Formula, Symmetry, System, Method, Remark, Cell volume per atom [A^3/atom], expt.
ZnH12TeO9, "R3, #146", under 3 GPa, r2SCAN, -, 8, -
Bi2PdF12, "P-1, #2", -, r2SCAN+rVV10, -, 13, -
V2O, P-3m1, -, r2SCAN, -, 10, -
Sn2Rh3Ba, "P6/mmm, #191", -, r2SCAN+SOC, -, 21, -
VTiHfTe6, "P3m1, #156", -, r2SCAN+D3(BJ), -, 28, -
ZnBa2O3, "Immm, #71", -1% uniaxial strain parallel to [100], rigid-ion Morse (force field), -, 17, unstrained ZnBa2O3 (C2/c): volume = 17.36 Å³/atom (diffraction)
FePtF6, P-31c, -, r2SCAN, -, 12, -
Ge2Si, "I4/mmm, #139", -, r2SCAN-L, -, 20, -
CuCo3V2, "Amm2, #38", -, SOGGA11, -, 12, -
ZnNi2Sc3, "P4/mmm, #123", -, r2SCAN-L, -, 17, -
Pd2RhNiMg4Sb4, "I222, #23", -, PBEsol, -, 19, -
HfTaSTe3, P3m1, -, rVV10, -, 27, -
Zr2Co2Cu, Immm, -, PET-OMat-S (machine-learned potential), -, 15, -
RuNb3, "Pm-3n, #223", -1% uniaxial strain parallel to [111], r2SCAN+rVV10, -, 17, -
indium phosphide (InP), "P6_3/mmc, #194", -, LDA, -, 20, InP (F-43m): volume = 25.03 Å³/atom (diffraction)
nitinol (TiNi), "R-3m, #166", -, LDA, doubtful: it relaxed to a cell whose proportions differ from the given one's by over 8%, 13, TiNi (P21/m): volume = 13.70 Å³/atom (diffraction)